DFT results

Y2Au4ZnGa3 [P-4m2]
functional: r²SCAN
V/N: 19.5 Å³/atom

C10H16BrN2S4Sb [#2]
functional: r2SCAN+rVV10
V/N: 11.4 Å³/atom

iridium antimonide IrSb2 [#58]
functional: r²SCAN
V/N: 22.7 Å³/atom

Cu3Au8 [C2/m]
functional: r²SCAN
V/N: 16.0 Å³/atom

Sc2InIO8 [#65]
functional: r²SCAN
V/N: 12.1 Å³/atom

KTlAgCl4 [Cmcm]
functional: r2SCAN+rVV10
V/N: 27.6 Å³/atom

calcium hafnium fluoride CaHfF6 [#67]
functional: r²SCAN
V/N: 12.7 Å³/atom

thallium molybdenum telluride TlMo3Te3 [#176]
functional: r2SCAN+rVV10
V/N: 25.8 Å³/atom
expt.: volume 25.20 Å³/atom (diffraction)

calcium copper scandium telluride CaCuScTe3 [#12]
functional: r2SCAN+rVV10
V/N: 26.8 Å³/atom

titanium palladium antimonide TiPd6Sb [#123]
functional: r²SCAN
V/N: 15.5 Å³/atom

cesium sodium silver chloride CsNa2AgCl4 [#63]
functional: r2SCAN+rVV10
V/N: 26.8 Å³/atom

Ag3AlSe3 [P21/c]
functional: r2SCAN+rVV10
V/N: 23.0 Å³/atom